DFT results

Compound & Symmetry & Case & measured & Method & Remark & Volume [Å³/atom] \\
\hline
Ru4CuPtAl6 & C2/m & - & - & GGA-PBEsol & - & 13.2 \\
BaPdO3 & P63mc & -1.2% uniaxial strain along [11-20] & - & GGA-PBEsol & - & 14.7 \\
ZrRu2Sn & Fm-3m & - & - & r²SCAN & - & 16.6 \\
Ba3LaO4 & C2/m & - & - & r²SCAN & - & 19.9 \\
LiNbO3-type ZnSnO3 & R3c & +3% biaxial strain in the (11-20) plane & - & PET-OMAD-S+D3(BJ) (machine-learned potential) & - & 11.5 \\
tungsten oxytetrafluoride & I4, tetragonal & - & WOF4 (C2/m): volume = 14.86 Å³/atom (diffraction) & vdW-DF-cx & - & 13.2 \\
BaZnOPo & P6$_{3}$mc, hexagonal & - & - & GGA-PBEsol & - & 26.3 \\
FeMn & Pm-3m, cubic & - & - & HSE & doubtful & 14.9 \\
Ge3Ga3Sb3SeS2 & P31m & -2% uniaxial strain along [11-20] & - & HSE06+D3(BJ) & - & 24.8 \\
Fe$_{2}$CoMn$_{3}$ & P2/m, monoclinic & - & - & r²SCAN & not the ground state; doubtful & 10.1 \\
SrIr$_{5}$ & P6/mmm, hexagonal & - & - & r²SCAN & - & 17.8 \\
spinel cadmium gallate & - & - & - & PET-OMat-S (machine-learned potential) & - & 12.0 \\
TaAgPtZn & I-4m2, tetragonal & - & - & HSE & doubtful: it relaxed to a cell whose proportions differ from the given one's by over 8% & 16.0 \\
CdHf$_{3}$N$_{4}$ & Pm-3m, cubic & - & - & GGA-PBEsol & - & 11.8 \\
Ca3HfZr2Bi6 & C2/m & - & - & HSE & - & 29.8 \\
1T-tantalum disulfide & - & +2.4% uniaxial strain along [11-20] & unstrained TaS2 (Fmm2): volume = 35.06 Å³/atom (diffraction) & r²SCAN+D3(BJ) & - & 19.6 \\
Mg2Si & Fm-3m & - & volume = 21.34 Å³/atom (diffraction) & LDA & - & 20.8 \\
Ga$_{5}$AlAs$_{4}$Sb$_{2}$ & Pmm2, orthorhombic & - & - & MACE-MPA-0 (machine-learned potential) & - & 25.5 \\
GaAl3N4 & P-43m & -0.75% biaxial strain in the (111) plane & - & PET-OMAD-S+D3(BJ) (machine-learned potential) & - & 10.4 \\
zinc selenide & - & -3% uniaxial strain along [001] & unstrained ZnSe (F-43m): volume = 22.55 Å³/atom (diffraction) & LDA & - & 21.6 \\
ordered Ge$_{0.5}$Si$_{0.5}$TiSb & P-4m2, tetragonal & - & - & HSE & - & 18.1 \\
BaMgZn$_{2}$ & Amm2, orthorhombic & - & - & WC & - & 25.3 \\
ScTiZr$_{6}$Cu$_{4}$ & I4mm, tetragonal & -1.2% biaxial strain in the (001) plane & - & SevenNet-l3i5 (machine-learned potential) & - & 18.8 \\
La2In3AgS8 & Imm2 & - & - & GGA-PBEsol & - & 25.1 \\